With GGA-PBE, we obtain for tetragonal spinel Mn₃O₄ (remark: not the ground state) a largest local magnetic moment (spin contribution) of 3.874 μ_B. Experiment gives Mn3O4 (I41/amd) an ordered moment of 4.2 μB (give or take 0.1, for Mn²⁺ on the tetrahedral site, the largest, at 10 K, by neutron diffraction, on a powder of the natural mineral).